Calculated properties

According to PBE, GeSiO₄ (Cc, No. 9) (-1.6% equibiaxial strain in (001)) (remark: doubtful) has a mean distance to the nearest neighbour of 1.662 Å and a longest distance from O to its first shell of neighbours of 1.771 Å.
According to PET-MAD-S 1.6 (machine-learned potential), SnCs₄S₄ (P4̄3m, No. 215) has a volume of 38.4 Å³ per atom.
According to PBE, GeSi₉C₂ (P3m1, No. 156) (+2.25% equibiaxial strain in (0001)) has a density of states within about 0.4 eV of the Fermi level of 0.079 states/eV per atom, an energy relative to the unstrained cell of 9.754 meV/atom and a mean in-plane stress, positive in tension of 3.958 GPa.
Experimentally, Na5CoO4 (Pbca) has a volume of 14.00 Å³/atom (diffraction). According to PBE+U, Na5CoO4 (Pmn21) has a volume of 13.9 Å³ per atom.
At the PBEsol level, MgZnSe2 (Cm) (+0.8% biaxial strain in the (100) plane) shows a volume of 24.5 Å³ per atom.
According to SevenNet-0+D3(BJ) (machine-learned potential), Mg₂GeSnO₆ (R3, No. 146) has a shear modulus (Hill average) of 75.93 GPa, a Young's modulus (Hill average) of 196.2 GPa, an elastic constant C11 of 298.3 GPa, an elastic constant C12 of 132.7 GPa, an elastic constant C13 of 88.18 GPa and an elastic constant C33 of 227.8 GPa.
At the PBE+D3(BJ)+SOC level, 4H-Au (relaxed from P63/mmc) (remark: doubtful: it includes the strain energy of another functional's geometry) shows an energy relative to the fcc structure of 1.20 meV/atom.
According to PBE, ZrSiC₂ (P3m1, No. 156) has a volume of 13.5 Å³ per atom.